Simulation summary

hexagonal vanadium diboride, at 15 GPa | PET-OMAD-S (machine-learned potential) | atomic volume 7.3 Å3/atom; vs lab value: VB2 (P6/mmm) at ambient pressure: volume 7.93 Å³/atom (295 K, diffraction)
TlSe-type TlInS2 (I4/mcm) | DFT (PBEsol) | atomic volume 24.8 Å3/atom; vs lab value: TlInS2 (P63/mmc): volume 23.43 Å³/atom (diffraction)
HfPtSi (F-43m), -0.75% biaxial strain in the (111) plane | rSCAN | atomic volume 18.4 Å3/atom; vs lab value: unstrained HfPtSi (Pnma): volume 15.91 Å³/atom (diffraction)
zinc-blende ZnS (F-43m), -1.5% uniaxial strain along [111] | Stillinger-Weber (force field) | atomic volume 19.7 Å3/atom; vs lab value: unstrained ZnS (F-43m): volume 19.78 Å³/atom (diffraction)
rock-salt cadmium oxide, +2.4% uniaxial strain along [111] | DFT (PBEsol) | atomic volume 13.0 Å3/atom; vs lab value: unstrained CdO (Fm-3m): volume 12.94 Å³/atom (diffraction)
Ca₃NSb (Pm3̄m, #221), -0.8% uniaxial strain along [001] | PET-OMAD-S (machine-learned potential) | atomic volume 22.0 Å3/atom; vs lab value: unstrained Ca3NSb (Pm-3m): volume 22.87 Å³/atom (diffraction)
AlB2-type zirconium diboride | PET-OMat-S (machine-learned potential) | atomic volume 10.3 Å3/atom; vs lab value: volume 10.18 Å³/atom (diffraction)
rutile-type ruthenium dioxide, -1% uniaxial strain along [001] | DFT (r2SCAN) | atomic volume 10.4 Å3/atom; vs lab value: unstrained RuO2 (P42/mnm): volume 10.46 Å³/atom (diffraction)
AgCuSb₂ (P3̄m1, #164) | DFT (PBE) | atomic volume 22.6 Å3/atom
xenotime yttrium phosphate | DFT (PBE) | atomic volume 12.2 Å3/atom; vs lab value: volume 11.94 Å³/atom (diffraction)
copper scandium oxide (R3̄m, #166) | PET-OMAD-S (machine-learned potential) | atomic volume 10.5 Å3/atom; vs lab value: CuScO2 (P63/mmc): volume 12.74 Å³/atom (290 K, diffraction)
B11 TiAu | DFT (r2SCAN) | atomic volume 16.8 Å3/atom; vs lab value: TiAu (Pm-3m): volume 17.23 Å³/atom (diffraction)
2H-tin disulfide | r2SCAN+D3(BJ) | atomic volume 23.0 Å3/atom
antifluorite Na2Se (Fm-3m), +1% biaxial strain in the (111) plane | DFT (PBEsol) | atomic volume 26.2 Å3/atom; vs lab value: unstrained Na2Se (Fm-3m): volume 26.31 Å³/atom (diffraction)
MoAg2 (Immm) | PET-OMat-S (machine-learned potential) | atomic volume 16.8 Å3/atom
platinum (Fm3̄m, #225) | EAM (force field) | atomic volume 15.7 Å3/atom; vs lab value: volume 15.08 Å³/atom (diffraction)
cubic tantalum carbide, +0.5% biaxial strain in the (001) plane | revPBE | atomic volume 11.4 Å3/atom; vs lab value: unstrained TaC (Fm-3m): volume 11.04 Å³/atom (diffraction)
MgZnSSe (P3m1, #156), -0.5% biaxial strain in the (0001) plane | PET-OMat-S (machine-learned potential) | atomic volume 23.3 Å3/atom
CdHgSe2 (R3m) | DFT-LDA | atomic volume 27.5 Å3/atom
vacancy-ordered double perovskite cesium hexabromostannate | PET-OMat-S (machine-learned potential) | atomic volume 39.8 Å3/atom
Al2PAs (P3m1) | DFT-LDA | atomic volume 21.2 Å3/atom
rhombohedral potassium niobate (R3m, #160), -0.75% biaxial strain in the (0001) plane | RPBE | atomic volume 13.8 Å3/atom; vs lab value: unstrained KNbO3 (P4mm): volume 12.98 Å³/atom (diffraction)
Ta₂VB₆ (R3̄m, #166) | DFT (PBE) | atomic volume 8.8 Å3/atom
AlB₂As₃ (I4̄m2, #119) | PET-MAD-S 1.6 (machine-learned potential) | atomic volume 16.5 Å3/atom
Al₃BN₂P₂ (P4̄m2, #115), +0.8% uniaxial strain along [001] | DFT (PBEsol) | atomic volume 12.9 Å3/atom
NaPb (P4/mmm) | DFT (PBEsol) | atomic volume 27.5 Å3/atom; vs lab value: NaPb (I41/acd): volume 31.04 Å³/atom (diffraction)
Nb₂TaC₃ (P3̄m1, #164) | DFT (PBEsol) | atomic volume 11.0 Å3/atom
CuZnSTe (R3m) | PET-OMat-S (machine-learned potential) | atomic volume 22.5 Å3/atom
TiMoN₂ (Imm2, #44), -0.8% biaxial strain in the (001) plane | PET-MAD-S 1.6 (machine-learned potential) | atomic volume 9.7 Å3/atom
Nb₂ZrC₃ (P3̄m1, #164) | rev-vdW-DF2 | atomic volume 11.9 Å3/atom
AlIn₃P₄ (P4̄3m, #215) | DFT (PBEsol) | atomic volume 24.0 Å3/atom
alpha-thallium | DFT (PBE) | atomic volume 31.1 Å3/atom; vs lab value: volume 28.57 Å³/atom (297 K, diffraction)